First-principles data

We ran r2SCAN on HfTi3Fe4Sb4 [P-43m] and found that its largest atomic moment is 1.94 μB, its magnetisation is 0.21 T and its size of the spin polarisation at Fermi level is 93 %.

When Y<sub>3</sub>P [P6<sub>3</sub>/mmc, hexagonal] is calculated with PBEsol (remark: the magnetic order is undecided), the largest atomic moment is 0.36 μB, the magnetisation is 0.10 T, the size of the spin polarisation at Fermi level is 6 % and the lead of parallel spins over the best other order is 1 meV per magnetic atom.

We ran r2SCAN on Sc<sub>2</sub>B<sub>2</sub>O [Amm2, orthorhombic] (remark: the magnetic order is undecided) and found that its largest atomic moment is 0.15 μB, its magnetisation is 0.10 T and its size of the spin polarisation at Fermi level is 24 %.

We ran r2SCAN on V2SiO4 [Pmma] and found that its largest atomic moment is 2.13 μB, its magnetisation is 0.00 T and its lead of parallel spins over the best other order is -370 meV per magnetic atom.

When ScCoNi<sub>2</sub>Be<sub>2</sub> [Cmmm, orthorhombic] is calculated with r2SCAN, the largest atomic moment is 1.27 μB, the magnetisation is 0.20 T, the size of the spin polarisation at Fermi level is 2 % and the lead of parallel spins over the best other order is 4.9 meV per magnetic atom.

When CrB [Cmcm] is calculated with r2SCAN, the largest atomic moment is 0.59 μB, the magnetisation is 0.00 T, the size of the spin polarisation at Fermi level is 0.00 % and the lead of parallel spins over the best other order is -8 meV per magnetic atom.

When Ti5Zn2GaN2 [P-6m2] is calculated with r2SCAN (remark: the magnetic order is undecided), the largest atomic moment is 0.91 μB, the magnetisation is 0.00 T, the size of the spin polarisation at Fermi level is 0.00 % and the lead of parallel spins over the best other order is -1 meV per magnetic atom.

We ran r2SCAN on Ta<sub>8</sub>Ni<sub>7</sub>B<sub>6</sub> [R-3, rhombohedral] (remark: the magnetic order is undecided) and found that its largest atomic moment is 0.52 μB, its magnetisation is 0.13 T, its size of the spin polarisation at Fermi level is 2 % and its lead of parallel spins over the best other order is 0.2 meV per magnetic atom.

We ran r2SCAN+rVV10 on gadolinium nitride [Fm-3m, cubic] and found that its largest atomic moment is 6.92 μB, its magnetisation is 2.68 T, its size of the spin polarisation at Fermi level is 100 % and its lead of parallel spins over the best other order is 11 meV per magnetic atom. As measured, it has a saturation moment per atom of 3.3 μB (0 K). As measured, GdN (Fm-3m) has an ordered moment of 7 μB (film, 79.4 nm, for Gd, SQUID saturation magnetisation).

When CoNi [Pbcm, orthorhombic] is calculated with r2SCAN, the largest atomic moment is 1.98 μB, the magnetisation is 1.41 T, the size of the spin polarisation at Fermi level is 70 % and the lead of parallel spins over the best other order is 68 meV per magnetic atom. As measured, Co0.5Ni0.5 (alloy, fcc, Fm-3m) has a saturation moment per atom of 1.173 μB (298 K). As measured, CoNi (alloy, Fm-3m) has an ordered moment of 1.8 μB (for Co, neutron diffuse scattering).

We ran r2SCAN on Ti<sub>2</sub>Ni<sub>3</sub>Si [P6<sub>3</sub>/mmc, hexagonal] and found that its largest atomic moment is 0.57 μB, its magnetisation is 0.26 T, its size of the spin polarisation at Fermi level is 42 % and its lead of parallel spins over the best other order is 5 meV per magnetic atom.

We ran r2SCAN on Ti4Co2O [Fd-3m] and found that its largest atomic moment is 0.99 μB, its magnetisation is 0.00 T, its size of the spin polarisation at Fermi level is 0.00 % and its lead of parallel spins over the best other order is -13 meV per magnetic atom.

When hexagonal heptachromium tricarbide [P6<sub>3</sub>mc, hexagonal] is calculated with r2SCAN, the largest atomic moment is 1.10 μB, the magnetisation is 0.07 T, the size of the spin polarisation at Fermi level is 10 % and the lead of parallel spins over the best other order is -5 meV per magnetic atom.

We ran r2SCAN on ThMnGeO [P4/nmm, tetragonal] and found that its largest atomic moment is 3.75 μB, its magnetisation is 0.00 T, its size of the spin polarisation at Fermi level is 0.00 % and its lead of parallel spins over the best other order is -294 meV per magnetic atom.

When V<sub>2</sub>CoOs [P4/mmm, tetragonal] is calculated with r2SCAN, the largest atomic moment is 1.61 μB, the magnetisation is 0.00 T, the size of the spin polarisation at Fermi level is 0.00 % and the lead of parallel spins over the best other order is -11 meV per magnetic atom.

We ran r2SCAN on MgV<sub>3</sub>O<sub>4</sub> [C2/m, monoclinic] and found that its largest atomic moment is 2.09 μB, its magnetisation is 0.00 T and its lead of parallel spins over the best other order is -389 meV per magnetic atom.

When Ni<sub>9</sub>Ge<sub>2</sub>Si [P4/mmm, tetragonal] is calculated with r2SCAN (remark: the magnetic order is undecided), the largest atomic moment is 0.07 μB, the magnetisation is 0.03 T and the size of the spin polarisation at Fermi level is 36 %.

When Al<sub>2</sub>VO<sub>4</sub> [P4<sub>1</sub>22, tetragonal] is calculated with r2SCAN, the largest atomic moment is 2.04 μB, the magnetisation is 0.00 T and the lead of parallel spins over the best other order is -313 meV per magnetic atom.

When Fe5Co4Al [P4/mmm] is calculated with r2SCAN, the largest atomic moment is 3.10 μB, the magnetisation is 0.00 T, the size of the spin polarisation at Fermi level is 0.00 % and the lead of parallel spins over the best other order is -11 meV per magnetic atom.

When Mn<sub>2</sub>FeB<sub>2</sub> [I-4m2, tetragonal] is calculated with r2SCAN, the largest atomic moment is 2.63 μB, the magnetisation is 1.75 T, the size of the spin polarisation at Fermi level is 7 % and the lead of parallel spins over the best other order is 16 meV per magnetic atom.

We ran r2SCAN on Ti2FeSb2 [P-6m2] (remark: the magnetic order is undecided) and found that its largest atomic moment is 2.07 μB, its magnetisation is 0.00 T, its size of the spin polarisation at Fermi level is 0.00 % and its lead of parallel spins over the best other order is -4 meV per magnetic atom.

We ran r2SCAN on Mn4Co5Al [P4/mmm] and found that its largest atomic moment is 3.11 μB, its magnetisation is 0.00 T, its size of the spin polarisation at Fermi level is 0.00 % and its lead of parallel spins over the best other order is -4 meV per magnetic atom.

When ScMn<sub>2</sub>SiC [Cmcm, orthorhombic] is calculated with r2SCAN, the largest atomic moment is 1.57 μB, the magnetisation is 0.60 T, the size of the spin polarisation at Fermi level is 6 % and the lead of parallel spins over the best other order is 21 meV per magnetic atom.

We ran r2SCAN on TiTa8V [R-3m] (remark: the magnetic order is undecided) and found that its largest atomic moment is 1.44 μB, its magnetisation is 0.03 T, its size of the spin polarisation at Fermi level is 0.00 % and its lead of parallel spins over the best other order is -2 meV per magnetic atom.

We ran r2SCAN on Hf<sub>2</sub>Os<sub>3</sub>Ge [R-3m, rhombohedral] and found that its largest atomic moment is 0.38 μB, its magnetisation is 0.00 T, its size of the spin polarisation at Fermi level is 0.00 % and its lead of parallel spins over the best other order is -5 meV per magnetic atom.

When Sc<sub>3</sub>MgO [P3m1, trigonal] is calculated with r2SCAN (remark: the magnetic order is undecided), the largest atomic moment is 0.47 μB, the magnetisation is 0.00 T, the size of the spin polarisation at Fermi level is 0.00 % and the lead of parallel spins over the best other order is -1 meV per magnetic atom.

When MoAl<sub>3</sub> [Immm, orthorhombic] is calculated with r2SCAN, the largest atomic moment is 0.52 μB, the magnetisation is 0.00 T, the size of the spin polarisation at Fermi level is 0.00 % and the lead of parallel spins over the best other order is -13 meV per magnetic atom.